Simulation summary

formula  symmetry  system  functional  remark  result  experimental value
MnCl<sub>2</sub>  C2/m  +2.4% biaxial strain in the (001) plane  HSE06  -  largest spin moment on one atom 4.562 μB  -
Ni<sub>2</sub>CoFe  Pmmm  -3% biaxial strain in the (001) plane  PBEsol  doubtful  density of states within about 0.2 eV of the Fermi level 0.882 states/eV per atom; mean Fermi velocity 2.693 10⁵ m/s; energy relative to the unstrained cell 31.34 meV/atom  -
beta-Si3N4  P63/m  -1.2% uniaxial strain along [1-100]  PET-OMat-S (machine-learned potential)  -  volume 11 Å³ per atom  unstrained Si3N4 (P63/m): volume 10.40 Å³/atom (295 K, diffraction)
HfSe<sub>2</sub>  -  two-dimensional crystal  HSE06@PBE  -  calculated smallest direct gap 2.464 eV  -